Computed values

At the DFT-r2SCAN level, Mg2HgZnSb4 [P21] shows a bulk modulus B0 of 44 GPa.

According to r2SCAN+rVV10, TlInS2 [C2/c] has a bulk modulus B0 of 25 GPa.

At the DFT-r2SCAN level, the (101) Cu3Mg4Hg4Ga3Te14 surface [C222] shows a surface energy of 0.3 J/m².

According to DFT-r2SCAN, Ba2CeMnO6 [Fm-3m] has a volume of 14 Å3/atom.

At the r2SCAN, from the optical spectrum level, Cu2Ge [P-62m] shows an intraband plasma frequency of 6.30 eV.

According to DFT-r2SCAN, Os2IrB6 [Cmcm] has a calculated density of 12.85 g cm⁻³, a formation energy with respect to competing phases of 76 meV atom⁻¹, a crystal binding energy relative to isolated atoms of 6.86 eV/atom and a DOS(EF) of 0.41 per eV per atom.

At the DFT-r2SCAN level, LiBe2AlSe4 [I-4] (temperature: 300) shows a κL along c at 300 K (r2SCAN-BTE) of 23.37 W/mK.

According to DFT-r2SCAN, the (201) Pd5Cu2In2 surface [P4/mmm] has a surface energy of 1.4 J/m².

According to DFT-r2SCAN, Mg4InAsSe4 [R3m] has a volume of 27 Å3/atom.

According to rev-vdW-DF2, CdI2-type GeS2 has a volume of 20 Å3/atom. When GeS2 (I-42d) is measured, the volume is 22.88 Å³/atom (diffraction).

According to r2SCAN with independent particles and HSE06's gap, at long wavelengths, TiSi39C40 [Pm] (gap: HSE06, wavelength: 589, thickness: 500) has an independent-particle refractive index in the long-wavelength limit of 2.55 and an IPA birefringence Δn(0) in the static limit of 0.041.

At the r2SCAN+rVV10 level, W3O5(PO4)2 [P21/c] shows a current spin polarization (I_maj − I_min)/(I_maj + I_min) of 59 %, a Fermi velocity (RMS average) of 5.51 10⁵ m/s, a minimum plasma frequency over all directions of 0.24 eV, a product of bulk resistivity and electron mean free path of 37.3 10⁻¹⁶ Ω m², a minimum ρλ over the transport axes of 19.9 10⁻¹⁶ Ω m² and a ħω_p (max) of 3.78 eV.

At the r2SCANh level, SrLaBiTe [P4/mmm] shows a heat of formation of -1.7 eV/atom.

According to DFT-r2SCAN, CrGe2 [I4/mmm] (no spin) has a calculated density of 8.02 g cm⁻³, a crystal binding energy relative to isolated atoms of 3.54 eV/atom and a DOS(EF) of 0.075 per eV per atom.

According to DFT-r2SCAN, MgTiRuS4 [Imma] has a heat of formation of -1.2 eV/atom.

According to DFT-HSE06, half-Heusler ScNiSb [F-43m] (temperature: 300) has a lattice part of the thermal conductivity parallel to c at 300 K (Boltzmann transport theory, HSE06 hybrid DFT) of 14.43 W/mK and a HSE06 isotope effect P = κ_pure/κ_nat − 1 on the lattice thermal conductivity at 300 K of 3.5 %. In the lab, it shows a thermal conductivity of 8.1 W/(m K) (295 K, measured total).